Crystal	Space group	Method	Formation energy per atom [eV atom⁻¹]	observed
Ta2NiS5 (tantalum nickel sulfide)	Cmcm	GGA-PBEsol	-0.98	-
Ba5Nb4O15	P-3m1	B3LYP	-3.19	-
Ba3ThSe7	Imm2	vdW-DF-cx	-1.69	-
Li2SiO3 (dilithium metasilicate)	Cmc21	revPBE	-2.41	formation enthalpy -390 kcal/mol, or -2.8187 eV/atom (298 K)
TlGaTe2 (thallium gallium ditelluride)	I4/mcm	HSE	-0.46	-
La5Ge3	P63/mcm	LAK	-0.71	-
tetragonal thallium monoselenide	I4/mcm	HSE06+D3	-0.34	formation enthalpy -61 kJ/mol (α, 298.15 K, electrochemical cell)
cubic boron monoarsenide	-	r²SCAN-L	-0.07	-
hexagonal yttrium monoaluminate	P63/mmc	HSEsol	-3.47	YAlO3 (perovskite, Pnma): formation enthalpy -1813.4 kJ/mol (298 K)
pyrite-type silicon diarsenide	Pa-3	BLYP	0.24	SiAs2 (Pbam): formation enthalpy -11.1 kJ/mol (298 K, direct synthesis drop calorimetry)
Nb2C (niobium hemicarbide)	Pnma	BLYP	-0.45	Nb2C (phase not stated): formation enthalpy -185.8 kJ/mol (298 K)
Hf2InC MAX phase	P63/mmc	optB86b-vdW	-0.76	-